Within r²SCAN+rVV10, Cs₂TlCrF₆ in Fm3̄m is found to have a highest spin magnetic moment among all atomic sites of 2.550 Bohr magnetons.
Within SevenNet-0 (machine-learned potential), Hf4Pt3Pd in Pm is found to have a volume per atom of 18.7 A^3/atom.
Within r2SCAN, TiPt₂Al₄ in R3̄m (-1.5% equibiaxial strain in (112̄0)) is found to have a total magnetic moment per atom of 0.13 μB/atom.
Pt₄GeSe₅ in R3̄m was studied in PET-OMat-S (machine-learned potential) (remark: without LO-TO splitting), where its maximum zone-center phonon frequency (no LO-TO splitting) equals 161 1/cm.
titanium tritelluride (TiTe₃) in P4/mmm (-1% equibiaxial strain in (110)) was studied in vdW-DF2, where its total magnetic moment per atom equals 0.51 μB/atom.
Within PBEsol, YTiZrIr2 in I-4m2 is found to have a minimum optical phonon frequency ω_min at the Γ point (imaginary modes negative) of 79.70 1/cm.
B20 RuGe (+1.5% uniaxial strain parallel to [001]) was studied in r²SCAN0 (remark: doubtful), where its calculated bandgap equals 1.26 eV. When unstrained RuGe (B20 cubic, P213) is measured, the band gap is 0.15 eV (ceramic, electrical resistivity).
Within PBEsol, In₄BSb₂As₃ in R3m is found to have a density of states N(E) averaged over approximately EF ± 0.2 eV of 0.146 states/eV per atom.
Al₂BN₂P in P3m1 was studied in LDA, where its density of states N(E) averaged over approximately EF ± 0.4 eV equals 0.139 states/eV per atom.
SrCaBi₄O₈ in Cm was studied in r²SCAN+D3(BJ), where its median ħω of optical transitions equals 6.613 eV.
Within PBE+U, Sr2Er2Cr4O11 in Cmmm is found to have a volume per atom of 12.2 A^3/atom.
Ce₂PdIn₈ in P4/mmm was studied in PET-OMat-S (machine-learned potential), where its volume per atom equals 25.1 A^3/atom.
Co2O in Pnnm was studied in r2SCAN, where its calculated bandgap equals 0.00 eV.
Within BEEF-vdW, Mg₄SnSe₂Te₃ in R3m (remark: doubtful: it includes the strain energy of another functional's geometry) is found to have a ΔEf of -0.82 eV per atom.
TiIr₂ in Cmcm was studied in SevenNet-0 (machine-learned potential) (remark: doubtful: it relaxed to a cell whose proportions differ from the given one's by over 8%), where its volume per atom equals 14.7 A^3/atom.
Rb2Na2AuBr2Cl in P2/m was studied in r2SCAN (remark: doubtful), where its reciprocal of the direction-averaged inverse hole effective mass equals 1.101 mₑ.
Within HSE06+D3(BJ), HfTiSe4 in C2/m is found to have a calculated bandgap of 0.47 eV.
Ni₆BBi₂ in Fm3̄m was studied in TM, where its calculated bandgap equals 0.00 eV.
Within HSEsol, CuSn2As3 in Cc (+4.5% shear strain between [100] and [010]) (remark: doubtful: the k-points may have missed a band edge, or a crossing of bands) is found to have a calculated bandgap of 0.19 eV.
Within evGW@r²SCAN, C₄H₁₁NO₂Se in Pmn2₁ (with the lattice vectors of C₄H₁₁NO₂S) is found to have a calculated bandgap of 8.01 eV.
RuAl₂ in Fm3̄m was studied in PBEsol, where its compression modulus equals 135 GPa.
Heusler Co₂MnGa (-1.6% uniaxial strain parallel to [110]) was studied in PBEsol, where its orbital magnetic moment μL of the most magnetic species equals 0.016 Bohr magnetons, its strain-induced change in total energy equals 2.152 meV/atom and its uniaxial stress (+ tensile, − compressive) equals -3.949 GPa.
Within LDA, Y₆FeO₁₂ in R3̄ (remark: doubtful: it includes the strain energy of another functional's geometry) is found to have a ΔEf of -3.35 eV per atom.
Hf₄Mo in Fmmm was studied in PET-OMAD-S (machine-learned potential), where its volume per atom equals 20.1 A^3/atom.